First-principles data

According to HSE06, ordered In1.5Al0.5O3 (space group P-6m2) (+1.6% [11-20] uniaxial strain) has a lattice constant a of 3.404 Å, a lattice constant c of 12.05 Å, a density of 6.343 g/cm³, a mean distance to the nearest neighbour of 2.015 Å, a shortest distance from Al to its first shell of neighbours of 1.830 Å and a longest distance from Al to its first shell of neighbours of 1.989 Å.
According to PBEsol, TiSe (space group P63/mmc) has a lattice constant a of 3.358 Å, a lattice constant c of 6.760 Å, a density of 6.381 g/cm³, a mean distance to the nearest neighbour of 2.572 Å, a shortest distance from Se to its first shell of neighbours of 2.572 Å and a longest distance from Se to its first shell of neighbours of 2.572 Å. Measurements on it find a = 3.56, c = 6.22 Å (NiAs type (B8)).
According to r²SCAN, KAgZrF6 (space group P312) has a lattice constant a of 6.059 Å, a density of 3.529 g/cm³, a mean distance to the nearest neighbour of 2.143 Å, a shortest distance from Ag to its first shell of neighbours of 2.465 Å and a longest distance from Ag to its first shell of neighbours of 2.465 Å.
At the r²SCAN level, rhombohedral beta-CuCNS (-1% [11-20] uniaxial strain) shows a lattice constant a of 3.794 Å, a lattice constant c of 16.39 Å, a density of 2.989 g/cm³, a mean distance to the nearest neighbour of 1.468 Å, a shortest distance from S to its first shell of neighbours of 1.661 Å and a longest distance from S to its first shell of neighbours of 1.661 Å. When unstrained CuCNS (3-layer polytype, R3m) is measured, a = 3.857, c = 16.449 Å (powder X-ray diffraction). When unstrained CuCNS (phase not stated) is measured, the density is 2843 kg/m³ (298 K).
At the r2SCAN+rVV10 level, ZrW2S5Se (space group Cm) shows a lattice constant a of 13.52 Å, a lattice constant b of 3.338 Å, a lattice constant c of 8.612 Å, a density of 6.356 g/cm³, a mean distance to the nearest neighbour of 2.456 Å and a β of the conventional cell of 110.2 °.
At the r²SCAN level, beta-cristobalite SiO2 (space group I-42d) shows a lattice constant a of 4.962 Å, a lattice constant c of 7.325 Å, a density of 2.213 g/cm³, a mean distance to the nearest neighbour of 1.613 Å and a mean distance from O to its 2 nearest neighbours of 1.613 Å. In the lab, it shows a = 5.07, c = 7.17 Å (β-cristobalite). In the lab, SiO2 (phase not stated) shows a density of 2.65 g/cm³ (crystalline).
According to r²SCAN, Hg2SeTe (space group R3m) has a lattice constant a of 4.514 Å, a lattice constant c of 44.16 Å, a density of 7.770 g/cm³, a mean distance to the nearest neighbour of 2.734 Å, a shortest distance from Se to its first shell of neighbours of 2.668 Å and a longest distance from Se to its first shell of neighbours of 2.728 Å.
At the r²SCAN level, B3N2P (space group I-4m2) shows a lattice constant a of 2.785 Å, a lattice constant c of 11.86 Å, a density of 3.299 g/cm³, a mean distance to the nearest neighbour of 1.676 Å, a shortest distance from B to its first shell of neighbours of 1.636 Å and a longest distance from B to its first shell of neighbours of 1.642 Å.
At the r²SCAN level, Pb4SnSe3Te2 (space group R3m) shows a lattice constant a of 4.447 Å, a lattice constant c of 54.45 Å, a density of 7.689 g/cm³ and a mean distance to the nearest neighbour of 3.123 Å.
According to HSE06, MgCd3Te4 (space group P3m1) (+1% uniaxial strain along [1-100]) has a lattice constant a of 4.653 Å, a lattice constant c of 15.08 Å, a density of 5.158 g/cm³, a mean distance to the nearest neighbour of 2.828 Å, a shortest distance from Cd to its first shell of neighbours of 2.838 Å and a longest distance from Cd to its first shell of neighbours of 2.848 Å.
At the r²SCAN level, Ni2Ag3 (space group R-3m) shows a lattice constant a of 2.760 Å, a lattice constant c of 33.39 Å, a density of 9.974 g/cm³ and a mean distance to the nearest neighbour of 2.687 Å.
According to r2SCAN+rVV10, 1T-SiTe2 has a lattice constant a of 3.784 Å, a lattice constant c of 6.759 Å, a density of 5.612 g/cm³ and a mean distance to the nearest neighbour of 2.714 Å. In experiments on SiTe2 (phase not stated), the density is 4.39 g/cm³.
At the r²SCAN level, tetragonal Mn3Ga shows a lattice constant a of 3.817 Å, a lattice constant c of 7.312 Å, a density of 7.313 g/cm³, a mean distance to the nearest neighbour of 2.643 Å, a shortest distance from Ga to its first shell of neighbours of 2.643 Å and a longest distance from Ga to its first shell of neighbours of 2.699 Å. As measured, Mn3Ga (I4/mmm) has a = 3.912, c = 7.097 Å (tetragonal D0_22, 300 K, X-ray diffraction) and a density of 7184 kg/m³ (tetragonal, 300 K, from X-ray cell).
At the r²SCAN level, LiAgAl2S4 (space group I-4) shows a lattice constant a of 5.652 Å, a lattice constant c of 10.28 Å, a density of 3.003 g/cm³ and a mean distance to the nearest neighbour of 2.320 Å.
According to r²SCAN, RuAsP (space group Pmn21) (+3% biaxial strain in the (001) plane) has a lattice constant a of 3.036 Å, a lattice constant b of 5.441 Å, a lattice constant c of 5.990 Å, a density of 6.947 g/cm³, a mean distance to the nearest neighbour of 2.372 Å and a shortest distance from Ru to its first shell of neighbours of 2.353 Å. As measured, unstrained RuAsP (loellingite, Pnnm) has a density of 7.41 g/cm³ (298 K).
According to r²SCAN, ordered NbAs0.25P0.75 (space group C2) (+0.75% biaxial strain parallel to (001)) has a lattice constant a of 4.802 Å, a lattice constant b of 11.61 Å, a lattice constant c of 4.751 Å, a density of 6.762 g/cm³, a mean distance to the nearest neighbour of 2.551 Å and a shortest distance from P to its first shell of neighbours of 2.541 Å.